DFT-r2SCAN gives palmierite-type Ba3Nb2O8 (under biaxial strain of -3% in the (10-10) plane) a cell volume per atom of 17.0 A^3/atom. Measurements on unstrained Ba3Nb2O8 (R-3m) find a volume of 17.29 Å³/atom (diffraction).
DFT-r2SCAN predicts that Ta3AlB8 (P6/mmm) (on the lattice of Mg3AlB8) has a D(E) averaged from about 0.4 eV below to about 0.4 eV above E_F of 0.233 states/eV per atom.